GGA-PBEsol run on Hf2Zr8ZnSb5 (I422, #97), face: (0 0 1) finished: share of the equilibrium shape on {001} = 1.6 %
r²SCAN run on YNi5Zn7(0 1 1) (Imm2, #44), no spin finished: surface energy = 1.56 J/m²
r2SCAN+rVV10, against HSE06's band edges run on CdGa4Sb4S (R3m, #160), Cl interstitial finished: defect's donor level, below the conduction-band bottom = 0.60 eV, defect's acceptor level, above the valence-band top = 0.16 eV, defect's deepest level, from the nearer band edge = 0.16 eV
r²SCAN run on YRhZn2(1 1 2) (Cmcm, #63) finished: surface energy = 1.28 J/m²
r²SCAN run on TiNiRh2 (P4/mmm, #123) finished: calculated band gap = 0.00 eV
r²SCAN run on lanthanum sulfide (Pnma, #62) finished: energy of formation = -2.52 eV per atom [experiment: formation enthalpy -1184 kJ/mol]
r2SCAN+rVV10 run on CsTi2OTe2 (P4/mmm, #123) finished: shear modulus = 35 GPa, Young's modulus = 83 GPa
a hybrid's calculation of manganese's light (HSE06 ΔSCF on r2SCAN+U's structure, scaled to measurement) run on ordered Mg0.8Hg0.2S (R3m, #160) finished: energy of Mn²⁺'s emission = 2.16 eV
HSE run on AgScSe2 (P3m1, #156) finished: calculated least direct gap = 2.43 eV
r²SCAN run on alpha-cadmium sulfate (Pmn2_1, #31) finished: calculated band gap = 4.00 eV
r²SCAN run on NdCuAl (P-62m, #189) finished: volume = 20.4 Å³ per atom
r2SCAN+rVV10 run on Nd6Ge3Se14 (P3, #143) finished: density = 6.17 g/cm³, energy above competing phases = -12 meV/atom